Task: estimate the HSE06 result for Sr replacing Ba (10-fold site) in BaBS$_3$ in P1, No. 1 (1 out of 6).
Answer: theoretical widest gap near the Fermi level 2.738 eV and theoretical gap between filled and empty levels 2.738 eV

Task: estimate the optPBE-vdW result for Al replacing Zn (site 2 of 2) in Cs$_2$Zn$_3$S$_4$ in Ibam, No. 72 (1 out of 12).
Answer: theoretical widest gap near the Fermi level 2.896 eV and theoretical gap between filled and empty levels 0.000 eV

Task: estimate the HSEsol result for TiSn$_2$PtSe$_8$ in P3m1, No. 156.
Answer: theoretical widest gap near the Fermi level 0.326 eV and theoretical gap between filled and empty levels 0.326 eV

Task: estimate the AM05 result for a neutral Pd interstitial in Pd3Zn2O8 in C2/m (26-atom cell).
Answer: theoretical widest gap near the Fermi level 0.226 eV and theoretical gap between filled and empty levels 0.000 eV

Task: estimate the HSE06 result for neutral interstitial H in ordered Sr$_{0.8}$Ca$_{0.2}$S in I4/mmm, No. 139 (supercell size: 30 atoms) (remark: doubtful).
Answer: theoretical widest gap near the Fermi level 1.450 eV

Task: estimate the HSE06 result for Cs$_6$Pt$_3$CP$_5$ in P1, No. 1 (pair arrangement: intermediate).
Answer: theoretical widest gap near the Fermi level 1.256 eV, theoretical gap between filled and empty levels 1.256 eV and interaction energy of the pair (negative for attraction) -0.484 eV

Task: estimate the HSE06 result for a neutral Rb vacancy defect in Rb$_2$NbSeCl$_5$ in I4mm, No. 107 (supercell size: 36 atoms).
Answer: theoretical widest gap near the Fermi level 2.416 eV and theoretical gap between filled and empty levels 0.000 eV

Task: estimate the r²SCAN result for Zn replacing Al (site 2 of 2) in ordered Ga$_{0.4}$Al$_{0.6}$N in Imm2, No. 44 (1 out of 15).
Answer: theoretical widest gap near the Fermi level 3.320 eV and theoretical gap between filled and empty levels 0.000 eV
Experiment gives Ga0.4Al0.6N (alloy, P63mc) a band gap of 5.0 eV (film, 10 K, band-edge photoluminescence peak).

Task: estimate the DD-RSH-CAM result for Se replacing Te in ordered InTe$_{0.25}$S$_{0.75}$ in Pm, No. 6 (1 out of 4).
Answer: theoretical widest gap near the Fermi level 1.920 eV and theoretical gap between filled and empty levels 1.920 eV

Q: What does r²SCAN+D4 give for Zn replacing Cd in Na$_2$CdSTe in P3m1, No. 156 (1 out of 9)?
A: The theoretical widest gap near the Fermi level is 1.950 eV and the theoretical gap between filled and empty levels is 1.950 eV.

Task: estimate the HSE06 result for P replacing S (next to 2 Be) in BeHgZnS$_3$ in Imm2, No. 44 (1 out of 15).
Answer: theoretical widest gap near the Fermi level 1.371 eV, theoretical gap between filled and empty levels 0.746 eV, net spin moment of the cell 1 μB and largest spin moment on one atom 0.259 μB

Q: What does HSE12s give for a neutral Ga-on-Al antisite defect (site 5 of 5) in ordered Ga$_{0.125}$Al$_{0.875}$N in Amm2, No. 38 (supercell size: 64 atoms)?
A: The theoretical widest gap near the Fermi level is 4.451 eV and the theoretical gap between filled and empty levels is 4.451 eV.

Task: estimate the HSE06 result for Ru replacing Zr in monoclinic ZrO$_2$ in P2$_1$/c, No. 14 (1 out of 8).
Answer: theoretical widest gap near the Fermi level 2.143 eV, theoretical gap between filled and empty levels 2.143 eV, net spin moment of the cell 2 μB and largest spin moment on one atom 1.283 μB
In experiments on undoped ZrO2 (P21/c), the band gap is 5.3 eV.

Task: estimate the HSE06 result for Y2C3N6 in P-1.
Answer: theoretical widest gap near the Fermi level 3.526 eV and theoretical gap between filled and empty levels 3.526 eV

Task: estimate the HSEsol result for Ca2TeO5 in C2/c.
Answer: theoretical widest gap near the Fermi level 4.103 eV and theoretical gap between filled and empty levels 4.103 eV

Q: What does r²SCAN give for a neutral P vacancy in SrLa2P2N6 in P-1 (33-atom cell)?
A: The theoretical widest gap near the Fermi level is 0.961 eV and the theoretical gap between filled and empty levels is 0.961 eV.